First-principles data

PET-OMAD-S (machine-learned potential) gives BYNO (Ba<sub>2</sub>YNbO<sub>6</sub>) (space group Fm-3m) (under biaxial strain of +2.4% in the (001) plane) an average volume per atom of 15.5 Å3/atom. In experiments on unstrained Ba2YNbO6 (Fm-3m), the volume is 14.99 Å³/atom (diffraction).

BEEF-vdW gives chalcopyrite copper indium sulfide an average volume per atom of 22.3 Å3/atom. In the lab, it shows a volume of 21.04 Å³/atom (diffraction).